{"compound": "Sc5ZrN4(11-2) surface", "space_group": "C2/m", "method": "r2SCAN", "surface energy per unit area [J/m^2]": 1.4}
{"compound": "spinel CdGa2O4", "space_group": "Fd-3m", "method": "HSE06", "computed direct band gap [eV]": 3.51, "computed band gap in the presence of spin-orbit coupling [eV]": 3.40, "ρ_calc [g/cm^3]": 6.57, "E_compound − E_competing phases [meV/atom]": -5, "measured": "band gap 3.5 eV (powder, diffuse reflectance), density 6.62 g/cm³ (spinel, X-ray density)"}
{"compound": "ordered Cs0.25K0.25Na0.5Li3SiO4", "space_group": "I4/m", "method": "r2SCAN", "B0 [GPa]": 73}
{"compound": "Cs3Ta2As4O12Cl", "space_group": "P21/m", "method": "HSE06", "computed band gap [eV]": 4.5}
{"compound": "CsTh2I5", "space_group": "P-1", "method": "r²SCANh", "total magnetic moment per atom [μ_B/atom]": 0.0}
{"compound": "ErCl2", "space_group": "P63/mmc", "method": "vdW-DF-cx", "remark": "4f moments left out", "total magnetic moment per area of an isolated single layer [μB per nm²]": 8.8}
{"compound": "Rb3Ti8O17", "space_group": "Cm", "method": "r2SCAN", "V/N [Å^3/atom]": 13}
{"compound": "HfMnP", "space_group": "P-62m", "method": "r2SCAN", "remark": "the magnetic order is undecided", "maximum magnetic moment on an individual atom [μB]": 2.60, "saturation magnetization [T]": 0.00, "absolute value of the spin polarization at EF [%]": 0.00, "magnetic energy difference ΔE = E_other − EFM (lowest-energy other order) [meV per magnetic atom]": -94.6, "measured": "HfMnP (orthorhombic TiNiSi-type, Pnma): saturation moment per atom 0.6667 μB (2 K, magnetometry)"}
{"compound": "Mg7HfSn7GeF48", "space_group": "R3", "method": "r2SCAN", "ρ_calc [g/cm^3]": 4.07, "E_compound − E_competing phases [meV/atom]": 22, "cohesive energy of the solid [eV per atom]": 4.54}
{"compound": "Mn2C", "space_group": "Pbcn", "system": "(221) surface", "method": "r2SCAN", "WF [eV]": 3.6}
{"compound": "Sr15Ti16SnO48", "space_group": "Fmm2", "system": "nonmagnetic calculation", "method": "HSE06", "computed band gap [eV]": 2.6}
{"compound": "luzonite-type In0.25Ga0.75As", "method": "DD-RSH-CAM with spin-orbit coupling", "computed band gap [eV]": 0.9, "measured": "In0.25Ga0.75As (alloy, F-43m): band gap 1.18 eV (film, strained on GaAs, optical measurement)"}
{"compound": "InMo3O6", "space_group": "P21/m", "method": "r²SCAN+rVV10", "V/N [Å^3/atom]": 14}
{"compound": "RbZnSb", "space_group": "P4/nmm", "method": "r²SCAN+rVV10", "total magnetic moment per atom [μ_B/atom]": 0.0}
{"compound": "Ti2Mo4ZnGeC4", "space_group": "P-6m2", "method": "r2SCAN", "total magnetic moment per atom [μ_B/atom]": 0.0}
{"compound": "Sc4Nb4F27", "space_group": "P-1", "method": "r2SCAN", "remark": "the magnetic order is undecided", "total magnetic moment per atom [μ_B/atom]": 0.1}
{"compound": "Y3BiO3", "space_group": "C2/m", "method": "HSE06", "computed band gap [eV]": 0.7}
{"compound": "BaFeN2", "space_group": "Cmce", "method": "r2SCAN", "maximum magnetic moment on an individual atom [μB]": 2.51, "saturation magnetization [T]": 0.00, "magnetic energy difference ΔE = E_other − EFM (lowest-energy other order) [meV per magnetic atom]": -163}
{"compound": "Sr2Ho3Ir4Ge10", "space_group": "P4/mbm", "system": "face: (0 0 1)", "method": "r2SCAN", "average surface energy of the equilibrium crystal shape [J/m^2]": 1.26, "area fraction of the dominant facet family in the Wulff shape [%]": 38, "equilibrium morphology flatness": 1.04, "Wulff shape elongation": 1, "ECS sphericity": 0.97, "energy of formation for a particle 5 nanometres in size [eV per atom]": -0.581}
{"compound": "CsRb3MgBr6", "space_group": "R-3c", "method": "r²SCAN+rVV10", "B0 [GPa]": 16}
{"compound": "Zr3Sb(001) surface", "space_group": "P42/n", "method": "r2SCAN", "surface energy per unit area [J/m^2]": 1.5}
{"compound": "Li3Ag4Cd6In7S20", "space_group": "I-4", "method": "r²SCAN+rVV10", "shear modulus [GPa]": 15, "Young's modulus [GPa]": 41}
{"compound": "SnSi2O6", "space_group": "C2", "method": "r2SCAN", "formation enthalpy [eV per atom]": -2.5}
{"compound": "Mg2GeSiP4", "space_group": "I-4", "method": "r²SCAN+rVV10", "total magnetic moment per atom [μ_B/atom]": 0.0}